Calculations on Mg2Zn3Se4Te (Imm2, no. 44) with r2SCAN+D4+SOC yield a calculated Eg of 1.71 eV.
Calculations on hexagonal zinc selenide with optB88-vdW yield a calculated Eg of 1.28 eV. Experiment gives it a band gap of 2.8 eV (wurtzite, 300 K, direct).
With DFT-PBEsol, we obtain for Mo2IrRh (P4/mmm, no. 123) (+2.4% biaxial strain in (001), no Poisson relaxation) a calculated Eg of 0.00 eV.
Calculations on In3Al2PSb4 (R3m, no. 160) with PBE0 yield a calculated Eg of 0.96 eV.
With DFT-HSE06, we obtain for ordered Mg0.5Zn0.5O (P-4m2, no. 115) a calculated Eg of 3.55 eV. When Mg0.5Zn0.5O (alloy, P63mc) is measured, the band gap is 4.5 eV (film).
With r2SCANh, we obtain for scheelite-type ScVO4 (I41/a) a calculated Eg of 3.73 eV. Experimentally, ScVO4 (I41/amd) has an optical gap of 3.49 eV (77 K, lowest band of the luminescence excitation spectrum).
With DFT-HSE06, we obtain for CaB2O4 (Cccm) a calculated Eg of 7.35 eV.
With r2SCAN+D3(BJ), we obtain for MgZn4S4Se (R3m) a calculated Eg of 2.23 eV.
Calculations on In4Ni4BiSb3 (P-43m, no. 215) with HSE03 yield a calculated Eg of 0.00 eV.
Calculations on YbCu2Si2 (I4/mmm, no. 139) with DFT-HSE06 yield a calculated Eg of 0.00 eV. Experiment gives it a band gap of 0 eV (a metal, no gap).
Calculations on Ga2NP (P3m1, no. 156) with HISS yield a calculated Eg of 0.16 eV.
Calculations on Mg3Zn4S7 (R3m, no. 160) with DFT-PBEsol yield a calculated Eg of 2.22 eV.
With r2SCAN+D3(BJ), we obtain for TiO2 (titanium dioxide) (R3m, no. 160) a calculated Eg of 0.91 eV. In experiments on TiO2 (phase not stated), the band gap is 3.05 eV (at T above 800 K).
Calculations on Na2ScAsS4 (P2/m, no. 10) with RS-DDH yield a calculated Eg of 2.29 eV.
With DFT-HSE06, we obtain for CaAgAs (P63mc, no. 186) a calculated Eg of 0.51 eV.
With DFT-HSE06, we obtain for Cs4TlI4Cl (I4, no. 79) (uniaxially strained by -0.8% along [100]) a calculated Eg of 4.64 eV.
Calculations on rock-salt lead selenide with DFT-HSE06 yield a calculated Eg of 0.79 eV. When it is measured, the band gap is 0.28 eV (300 K).
With DFT-PBEsol, we obtain for spinel zinc gallate (uniaxially strained by +1.5% along [110]) a calculated Eg of 2.43 eV.
Calculations on Sr2PdAuN (P4/mmm, no. 123) with HSE12 (remark: doubtful) yield a calculated Eg of 0.40 eV.
With DFT-HSE06, we obtain for SrCu2Al3 (P6/mmm, no. 191) (lattice parameters set to SrAg2Al3 values) a calculated Eg of 0.00 eV.
Calculations on NbCo2Cu (Fm-3m, no. 225) (lattice parameters set to NbCo2Al values) with HSE03 yield a calculated Eg of 0.00 eV.
With DFT-HSE06, we obtain for Cs3RbLi2P2 (Pm, no. 6) a calculated Eg of 1.58 eV.
With DFT-HSE06, we obtain for SrMg4S5 (C2/m, no. 12) a calculated Eg of 4.12 eV.
Calculations on RbMgAgTe2 (I-4m2, no. 119) (lattice parameters set to CsMgAgTe2 values) with LC-ωPBE yield a calculated Eg of 6.77 eV.